DFT results

At the HSE06+D3(BJ) level, C6H2F4O2 in P21/c shows a computed smallest direct gap of 4.348 eV.

At the hybrid DFT (HSE06) level, tetragonal WO₃ in #130 (remark: doubtful: the cell's symmetry or starting geometry may have kept it from a lower structure) shows a computed smallest direct gap of 1.712 eV. In experiments on WO3 (P21/c), the smallest direct gap is 3.5 eV (direct optical gap, photoelectrochemical).

According to HSE06+D3(BJ), C₁₁H₇AuIN in #2 (pressure: 2 GPa) has a computed smallest direct gap of 3.228 eV.

At the hybrid DFT (HSE06) level, CsPbInCl6 in P312 (+0.75% biaxial strain in the (0001) plane) shows a computed smallest direct gap of 4.879 eV, an energy relative to the unstrained cell of 0.357 meV/atom and a mean in-plane stress, positive in tension of 0.216 GPa.

According to N12, Cs₂Mg₂KTlTe₄ in #8 has a computed smallest direct gap of 1.749 eV.

At the DFT-PBEsol level, Al6GaP4As3 in R3m (+0.8% biaxial strain in the (0001) plane) shows a computed smallest direct gap of 1.555 eV.

At the evGW0@r2SCAN level, Sr₂CuO₂I in #166 shows a computed smallest direct gap of 4.093 eV.

According to optB86b-vdW, PbHg₂SeTe₂ in #8 has a computed smallest direct gap of 0.636 eV.

According to M05-2X, AlGaV₂O₈ in #2 has a computed smallest direct gap of 6.716 eV.

According to HSE06+D3, ZrSe₃ in #11 (uniaxial strain ε = -0.8% along [001]) has a computed smallest direct gap of 1.398 eV, an energy relative to the unstrained cell of 0.168 meV/atom and a uniaxial stress, positive in tension of -0.231 GPa.

According to hybrid DFT (HSE06), a sheet of GeSc2Se4 has a computed smallest direct gap of 1.216 eV.

According to GW (G0W0 from PBEsol), SnZnSSe in #156 (+2% isotropic strain within the (0001) plane) has a computed smallest direct gap of 1.249 eV.

According to optB88-vdW, BaSrY₂O₅ in #2 (+0.75% isotropic strain within the (001) plane) has a computed smallest direct gap of 3.286 eV.

At the GW (G0W0 from PBE) level, delafossite YCuO₂ in #166 (+1.2% isotropic strain within the (10-10) plane) shows a computed smallest direct gap of 3.870 eV.

According to DD-r2SCANH, tetragonal LaVO₄ has a computed smallest direct gap of 5.622 eV.

At the hybrid DFT (HSE06) level, Pb₄SSe₂Te in #12 (-0.75% isotropic strain within the (001) plane) shows a computed smallest direct gap of 0.772 eV.

According to r2SCAN+D3(BJ), CuGaAs₂Se₆ in #163 (remark: doubtful: the gap is so narrow that the bands may be crossed or inverted) has a computed smallest direct gap of 0.051 eV.

According to PBEsol+D3(BJ), Sr₃Sb₂O₈ in #166 (+2% isotropic strain within the (0001) plane) has a computed smallest direct gap of 2.648 eV.

At the DFT-PBEsol level, Tl₅HF₄ in #12 (same cell size and shape as Cs₅HF₄) shows a computed smallest direct gap of 1.945 eV.

At the hybrid DFT (HSE06) level, ordered GaTe₀.₅Se₀.₅ in #46 (-1.5% isotropic strain within the (001) plane) shows a computed smallest direct gap of 0.511 eV, an energy relative to the unstrained cell of 2.372 meV/atom and a mean in-plane stress, positive in tension of -0.886 GPa. Experiment gives GaTe0.5Se0.5 (alloy, monoclinic, C2/m) a band gap of 1.8 eV (nanostructure, photoluminescence).

According to DFT (LDA), AuCl₃ in #14 (+1% isotropic strain within the (001) plane) has a computed smallest direct gap of 0.999 eV.

According to GW (G0W0 from r2SCAN), NOCl in #62 has a computed smallest direct gap of 3.105 eV.

According to DD-PBE0, K₂NaTa₃O₉ in #164 has a computed smallest direct gap of 3.938 eV.

At the DD-r2SCANH level, C₃H₅NSe₂ in #2 shows a computed smallest direct gap of 4.815 eV.

At the rVV10 level, monoclinic benzene (C₆H₆) in #14 (-1.5% isotropic strain within the (001) plane) shows a computed smallest direct gap of 4.184 eV.

According to hybrid DFT (HSE06), SnGeSeTe in Pm (-1.5% biaxial strain in the (001) plane) has a computed smallest direct gap of 1.001 eV.

According to hybrid DFT (HSE06), In₂Al₃BN₆ in #146 has a computed smallest direct gap of 2.769 eV.

According to HSE06+D3(BJ), C₂₂H₁₈O₂ in #2 (pressure: 2 GPa) (remark: doubtful: the cell isn't fully relaxed) has a computed smallest direct gap of 3.146 eV and a hole mass (harmonic mean over directions) of 3.500 m_e.

According to HSE06@PBE, HfGeO₄ in #65 has a computed smallest direct gap of 3.440 eV.

At the DFT (r2SCAN) level, cubic CaSiO3 perovskite in Pm-3m (at 9 GPa) shows a computed smallest direct gap of 6.447 eV.

At the hybrid DFT (HSE06) level, Cs₃K₂AuAs₂ in #166 shows a computed smallest direct gap of 1.863 eV.

According to PBE0, BaPtS₃ in #194 has a computed smallest direct gap of 2.503 eV.